DFT results

PBE+D3(BJ) gives cubic CsCdBr3 an electron effective mass of 0.15 m_e. TPSS gives SnGeSi2O8 [Imm2] a hole effective mass (harmonic mean over directions) of 1.321 m_e. PBE+D3(BJ) gives a V_{P}× center (site 1 of 4) in In5Ga2P7 [#8] (28-atom host supercell) (remark: doubtful: the moment doesn't fit the electron count, so bands are partly filled on this k-mesh) a net spin magnetisation per cell of 0.870 Bohr magnetons and a maximum spin magnetic moment on a single atom of 0.074 Bohr magnetons. GGA-PBE predicts that a Mg_{In} center in wurtzite InN (site fraction 1/18) has a lattice parameter a of 3.571 Å, a cell parameter along the c axis of 5.772 Å, a mean distance between the dopant and its 4 nearest neighbours of 2.122 Å and a ΔV_atom/V_atom of -0.959 %. PET-OMAD-S (machine-learned potential) predicts that Ge3SSeTe [#8] has an incompressibility of 42 GPa. GGA-PBEsol predicts that CuAu-ordered InGaP2 [#115] has a lattice parameter a of 3.988 Å, a cell parameter along the c axis of 5.691 Å, a density ρ of 4.523 g/cm³, a nearest-neighbor distance averaged over all atoms of 2.416 Å and a mean P–neighbor distance (4 nearest neighbors) of 2.451 Å. PBE+D3(BJ) gives a two-dimensional structure of Sn3S5Se [#146] (1 layer thick) a calculated minimum direct band gap of 1.679 eV. GGA-PBEsol gives the (010) surface of GaAl4As5 [Cm] (4.0 Å film) an IP of 5.58 eV. BLYP gives NaCl-type ScC a density of states within about 0.2 eV of the Fermi energy of 0.710 states/eV per atom and an average electron speed at the Fermi level of 5.673 10⁵ m/s. GGA-PBEsol predicts that a V_{O}× center (4-fold site) in Zr3SiO8 [#215] (48-atom host supercell) has a calculated largest energy gap near the Fermi level of 2.122 eV and a calculated HOMO-LUMO energy gap ΔEHL of 2.122 eV. SevenNet-0 (machine-learned potential) predicts that a neutral Pt vacancy (site 1 of 2) in TiPt3 [Cmmm] (under -0.5% of biaxial strain in the (110) plane, 32-atom cell, Pt-rich) has an energy of formation of 1.29 eV. PET-OMAD-S+D3(BJ) (machine-learned potential) gives ScAl2N3 [#8] a ΔHf of -1.60 eV/atom. GGA-PBE gives PdFe [#166] a density of states within about 0.4 eV of the Fermi energy of 0.970 states/eV per atom, a spin polarisation in the vicinity of the Fermi level of -68.05 % and a maximum spin magnetic moment on a single atom of 2.932 Bohr magnetons. In experiments on PdFe (P4/mmm), the ordered moment is 2.9 μB (for Fe, neutron diffraction). GGA-PBE predicts that a (100) slab of ZnTeO4 [#62] (9.7 Å thick film) has an electron work function of 5.91 eV. GGA-PBEsol predicts that CoAuSb4 [#10] has a shortest interatomic distance of 2.451 Å. PET-MAD-S 1.6+D3(BJ) (machine-learned potential) gives a (11-20) slab of wurtzite ZnSe (4.0 Å thick film) a surface energy σ of 0.48 J/m^2. Experimentally, ZnSe (F-43m) has a surface energy of 0.6 J/m² ((110) face, fracture energy, fracture experiments). LDA gives a two-dimensional structure of MnP2SnS6 [#5] (2-layer-thick film) a net magnetic moment μ of 0.50 μB/atom. GGA-PBE gives a (0001) slab of dhcp Co (6.1 Å thick film) an electron work function of 4.94 eV. When Co (hcp, P63/mmc) is measured, the work function is 5.1 eV ((0001) face, 300 K, photoemission). r²SCAN predicts that TaNbAs2 [Imm2] has a calculated HOMO-LUMO energy gap ΔEHL of 0.000 eV. GGA-PBEsol gives the (110) surface of Pb2TeSe [Pmc21] (9.6 Å film) an IP of 4.47 eV. HSE06@PBE gives a (0001) slab of beta-Si3N4 [#176] (7.3 Å thick film) an EA of 3.40 eV. As measured, Si3N4 (amorphous) has an electron affinity of 2.1 eV. HSE06@PBE predicts that wurtzite AlP [P63mc] has a calculated band gap of 2.68 eV. Experiment gives AlP (F-43m) a band gap of 2.45 eV (300 K). GGA-PBEsol predicts that CdO [#36] (at a (11-20) biaxial strain of +1%) has a calculated HOMO-LUMO energy gap ΔEHL of 0.000 eV. GGA-PBEsol gives a (100) slab of Cu3SbSe4 [#121] (8.4 Å thick film) a surface energy σ of 0.62 J/m^2. SevenNet-0+D3(BJ) (machine-learned potential) predicts that a P_{Te} center (site 1 of 4) in WMoS2Te2 [#156] (site fraction 1/12) has a substitutional energy of -0.15 eV. PBEsol+D3(BJ) gives a neutral Ga interstitial in InGa3AlAs5 [Cm] (30-atom cell, from the pure elements) (remark: doubtful: it includes the strain energy of another functional's geometry) an energy of formation of 1.76 eV. GGA-PBE predicts that BaSr3F8 [#221] (remark: doubtful: it includes the strain energy of another functional's geometry) has a ΔHf of -3.90 eV/atom. GGA-PBEsol predicts that the (110) surface of Hf2TiC2O [I4/mmm] (9.1 Å film) has a surface energy σ of 1.55 J/m^2. rev-vdW-DF2 gives a two-dimensional structure of HfTaTe4 [#10] (2-layer-thick film) a density of states within about 0.2 eV of the Fermi energy of 0.522 states/eV per atom. PET-MAD-S 1.6 (machine-learned potential) predicts that a Ca_{La} center in LaBC [#107] (site fraction 1/8) has a substitutional energy of 1.47 eV. LAK predicts that a neutral Ti vacancy in ZrTiO4 [I-4m2] (30-atom cell) has a calculated HOMO-LUMO energy gap ΔEHL of 1.728 eV. optB88-vdW predicts that a (100) slab of beta-Ga2O3 [#12] (11.9 Å thick film) has an IP of 7.28 eV.